formula & symmetry & case & method & remark & calculated bandgap energy [eV] & lab value \\
\hline
tetragonal TaTi & P4/mmm, #123 & superlattice with 3/3 periodicity & MS-B86bl & - & 0.00 & - \\
Cu2InAlS2TeSe & P1 & 1 + 1 superlattice & HSE06 & - & 1.66 & - \\
trigonal MgZnS2 & P3m1, #156 & superlattice with 2/2 periodicity & r2SCAN & - & 3.11 & - \\
orthorhombic VSnO4 & Cmmm, #65 & superlattice with 1/1 periodicity & PBEsol+DMFT & - & 0.57 & - \\
tetragonal UAsS & P4/nmm, #129 & - & PBEsol & - & 0.00 & band gap = 0 eV (a metal, no gap) \\
HfZrNi2Cu2Al2 & P-3m1 & 2 + 2 superlattice & HSE06 & - & 0.00 & - \\
orthorhombic Mo2AsP & Pmm2, #25 & superlattice with 3/3 periodicity & r2SCAN & - & 0.00 & - \\
tetragonal AlGaTe2 & P4/nmm, #129 & superlattice with 4/4 periodicity & HSE06 & - & 0.00 & - \\
NbS2H & - & two-dimensional crystal, parallel bilayer, S-on-H stacking & HSE03 & - & 2.56 & - \\
monoclinic ZrTiSSe3 & Cm, #8 & - & HISS & - & 0.80 & - \\
trigonal SnTeSe & P3m1, #156 & superlattice with 3/3 periodicity & N12-SX & - & 0.00 & - \\
hexagonal NbTaAl & P63/mmc, #194 & - & HSE06 & - & 0.00 & - \\
Ga2In2PAs3 & Pmm2 & - & r2SCANh & - & 0.94 & - \\
orthorhombic TaWRh4Ni2 & Amm2, #38 & superlattice with 1/1 periodicity & PBEsol & - & 0.00 & - \\
Ga2SnBi2 & I4/mmm & - & vdW-DF-cx & - & 0.00 & - \\
Ag2SiTeSe2 & Cmc21 & - & B3PW91 & - & 1.94 & - \\
monoclinic Cs2BiSbTe4 & Pm, #6 & superlattice with 1/1 periodicity & DD-RSH-CAM & - & 1.16 & - \\
CrSCl & - & two-dimensional crystal, parallel bilayer, Cl-on-Cl stacking & HSE06 & - & 2.37 & - \\
cubic Ti6AgAu & Pm-3, #200 & superlattice with 1/1 periodicity & HSE12 & - & 0.00 & - \\
trigonal LuAgTe2 & P-3m1, #164 & - & optB88-vdW & - & 0.71 & - \\
Sc2Se3 & - & two-dimensional crystal & HSE06+D3 & - & 2.35 & - \\
monoclinic HgCdS2 & Cm, #8 & - & HSE06 & - & 1.22 & - \\
AlB2-type WB2 & - & - & PBEsol & - & 0.00 & WB2 (P63/mmc): band gap = 0 eV (metallic, no gap) \\
cubic TmPtSb & F-43m, #216 & - & HSE06 & doubtful: the run may have ended in a false, metastable or unconverged electronic or spin state & 0.00 & - \\
A-type Nd2O3 & - & - & HSE06 & doubtful & 4.58 & band gap = 4.7 eV (single crystal, optical absorption edge) \\
rhombohedral Mo3W3Ge2 & R-3, #148 & superlattice with 2/2 periodicity & PBEsol+DMFT & - & 0.00 & - \\
hexagonal ZrTiTe2 & P-6m2, #187 & superlattice with 1/1 periodicity & PBEsol & - & 0.00 & - \\
Ba3STe2 & P-3m1 & - & LDA & - & 1.43 & - \\
monoclinic Ba2CPNIBr & Cm, #8 & superlattice with 1/1 periodicity & r2SCAN & - & 2.94 & - \\
tetragonal ZrPdPtGe2 & I-4m2, #119 & - & PBEsol+DMFT & - & 0.00 & - \\
tetragonal FeCoGaGe & P4/nmm, #129 & superlattice with 1/1 periodicity & BEEF-vdW & - & 0.00 & - \\
orthorhombic RbTlF2 & Amm2, #38 & superlattice with 1/1 periodicity & PBE0 & - & 4.68 & - \\